Q: What does OFR2 give for ZnTiO3 [Cmc21] (+1.5% uniaxial strain along [010])?
A: The theoretical smallest direct gap is 2.498 eV.
In experiments on unstrained ZnTiO3 (R-3), the band gap is 3.06 eV.

Q: What does r²SCAN give for MgHgS2 [R-3m]?
A: The theoretical smallest direct gap is 2.403 eV.

Q: What does HSE give for Cu2HfS3 [C2/m]?
A: The theoretical smallest direct gap is 1.746 eV.

Task: estimate the N12-SX result for RbKTeSe [P3m1, No. 156].
Answer: theoretical smallest direct gap 1.918 eV and hole mass (harmonic mean over directions) 1.256 m_e

Task: estimate the AM05 result for Ga₃PO₇ [R3m, No. 160].
Answer: theoretical smallest direct gap 3.474 eV

Q: What does HSE give for Sn₃Ge₃Se₂Te₄ [Cm, No. 8] (P = 4.5 GPa)?
A: The theoretical smallest direct gap is 0.310 eV.

Task: estimate the HSE result for ZnMgCdSSe₂ [Cc, No. 9] (-0.75% uniaxial strain parallel to [010]).
Answer: theoretical smallest direct gap 2.702 eV

Q: What does HSE give for AgZn3InS5 [P1] (at 2 GPa)?
A: The theoretical smallest direct gap is 2.534 eV.

Q: What does HSE give for B2 MgO?
A: The theoretical smallest direct gap is 5.354 eV.
In experiments on MgO (magnesia, Fm-3m), the band gap is 7.8 eV.

Task: estimate the GGA-PBEsol result for Be₂Si₂PBi₃ [C2, No. 5].
Answer: theoretical smallest direct gap 0.308 eV

Task: estimate the DD-r2SCANH result for SnHfO₄ [Cmmm, No. 65] (+1% biaxial strain in (001), no Poisson relaxation).
Answer: theoretical smallest direct gap 4.863 eV

Task: estimate the TASK result for MgBeSe₂ [P4̄m2, No. 115].
Answer: theoretical smallest direct gap 4.318 eV

Task: estimate the B1WC result for Zn₂MgPbSe₂Te₂ [Cm, No. 8] (fixed PbZn₂CdSe₂Te₂ cell).
Answer: theoretical smallest direct gap 2.261 eV

Task: estimate the GGA-PBEsol result for SrCdOSe [P63mc].
Answer: theoretical smallest direct gap 1.398 eV

Q: What does HSE give for ordered Sc₀.₇₅In₀.₂₅N [I4/mmm, No. 139] (-1% uniaxial strain parallel to [001])?
A: The theoretical smallest direct gap is 1.791 eV.

Q: What does B3LYP give for Pb₃SeTe₂ [C2/c, No. 15]?
A: The theoretical smallest direct gap is 1.418 eV.

Q: What does vdW-DF give for ordered In₀.₂Al₀.₈N [R3̄m, No. 166] (P = 4 GPa)?
A: The theoretical smallest direct gap is 3.601 eV.
Experiment gives In0.2Al0.8N (alloy, P63mc) a band gap of 4.24 eV (film, along c, 300 K, spectroscopic ellipsometry).

Q: What does rVV10 give for Sn₂ZrS₃Se₃ [P3m1, No. 156]?
A: The theoretical smallest direct gap is 0.943 eV.

Q: What does HSE03 give for SbInSe₃ [P2₁/m, No. 11]?
A: The theoretical smallest direct gap is 1.372 eV.
As measured, SbInSe3 (Pnma) has a band gap of 0.92 eV (optical measurement).

Q: What does rVV10 give for ZrRb₂Cl₆ [R3̄, No. 148]?
A: The theoretical smallest direct gap is 3.402 eV.

Task: estimate the GW (G0W0@r2SCAN) result for ZrMgN₂ [R3̄m, No. 166] (+2% biaxial strain in (0001), no Poisson relaxation).
Answer: theoretical smallest direct gap 3.028 eV

Q: What does LDA give for InYSTe [R3m, No. 160]?
A: The theoretical smallest direct gap is 1.759 eV.

Q: What does GGA-PBEsol give for LuKSe₂ [P3̄m1, No. 164] (+2% biaxial strain in (101̄0), no Poisson relaxation)?
A: The theoretical smallest direct gap is 2.212 eV.

Task: estimate the r²SCAN result for SrLaAgSeTe2 [Cmcm].
Answer: theoretical smallest direct gap 1.724 eV